LuSF (P4/nmm): calculated and measured properties

Lattice constant c
- calculated, HSE: 6.776 Å
- calculated, r²SCAN: 6.761 Å
- measured: 6.808 Å (293 K, powder X-ray diffraction)

Lattice constant a
- calculated, r²SCAN: 3.687 Å
- calculated, HSE: 3.699 Å
- measured: 3.694 Å (293 K, powder X-ray diffraction)